With r²SCAN+rVV10, we obtain for CaScSb (I4/mmm) a V/N of 27.4 A^3/atom.

With r²SCANh, we obtain for SrMg8Cd7O16 (P-1) a V/N of 11.3 A^3/atom.

With r²SCANh, we obtain for Zn8ZrTi7N16 (P1) a V/N of 12.1 A^3/atom.

With r²SCAN, we obtain for Cu2CdGeTeS3 (Cm) a V/N of 21.8 A^3/atom.

With HSE, we obtain for In11TiW12O48 (Cmmm) a V/N of 11.9 A^3/atom.

With r²SCAN, we obtain for TiAu3 (Pmmn) a V/N of 16.9 A^3/atom.

With HSE, we obtain for Mg7ZnV8O16 (P-1) a V/N of 9.6 A^3/atom.

With r²SCAN, we obtain for Ca15CdAl24O52 (R3m) a V/N of 14.8 A^3/atom.

Calculations on Mo11CoSi24 (P1) with r²SCAN yield a V/N of 13.2 A^3/atom.

With r²SCAN, we obtain for W2Mo (Fmmm) a V/N of 15.8 A^3/atom.

With r²SCAN, we obtain for CuPdTe4 (P2/m) a V/N of 24.6 A^3/atom.

Calculations on Sr3Al3NbSi2O14 (P321) with HSE yield a V/N of 12.8 A^3/atom.

Calculations on Ga7AlBi8 (F-43m) with GGA-PBEsol yield a V/N of 31.8 A^3/atom.

With r²SCAN, we obtain for K4BaTa6Si4O26 (Amm2) a V/N of 13.5 A^3/atom.

With r²SCAN+U, we obtain for SrSmCoO4 (I4mm) a V/N of 12.2 A^3/atom.

Calculations on ZrTaAs (I4/mmm) with r²SCAN yield a V/N of 18.4 A^3/atom.

Calculations on Sc2ZrN (Immm) with r²SCAN yield a V/N of 18.4 A^3/atom.

Calculations on Li5TaO5 (C2/m) with r²SCAN yield a V/N of 9.7 A^3/atom.

Calculations on Ti6N (R-3) with r²SCAN yield a V/N of 15.4 A^3/atom.

When Sc3InN (Pm-3m) is measured, the volume is 17.60 Å³/atom (diffraction). Calculations on inverse perovskite Sc3InN with r²SCAN+rVV10 yield a V/N of 17.5 A^3/atom.

Calculations on Ba4ZrAs4 (P-43n) with r²SCAN+rVV10 yield a V/N of 35.1 A^3/atom.

With r²SCAN, we obtain for Hf3Ir (I-42m) a V/N of 20.1 A^3/atom.

When NdOF (R-3m) is measured, the volume is 14.74 Å³/atom (diffraction). With vdW-DF3-opt2, we obtain for rhombohedral NdOF (R-3m) a V/N of 14.9 A^3/atom.

With r²SCAN+rVV10, we obtain for Zr2Te3 (R-3) a V/N of 28.4 A^3/atom.

Calculations on Li2Sr2HfSe5 (C2/m) with r²SCAN yield a V/N of 24.5 A^3/atom.

Calculations on Cu2GeTeS2 (Cc) with HSE yield a V/N of 21.1 A^3/atom.

As measured, ZrVSi (P4/nmm) has a volume of 16.41 Å³/atom (diffraction). Calculations on ZrVSi (I4/mmm) with r²SCAN yield a V/N of 16.5 A^3/atom.

Calculations on Zr2ReFe3 (R-3m) with r²SCAN yield a V/N of 15.5 A^3/atom.

Calculations on Cs2AsTe3 (P21/c) with r²SCAN+rVV10 yield a V/N of 42.1 A^3/atom.

Calculations on Sr7Mg16HgO24 (Fmm2) with PBE0 yield a V/N of 12.1 A^3/atom.

With r²SCAN, we obtain for Hf5OsSb2 (I4/mcm) a V/N of 21.2 A^3/atom.

With r²SCAN, we obtain for Ag6ZnAl (P-6m2) a V/N of 16.5 A^3/atom.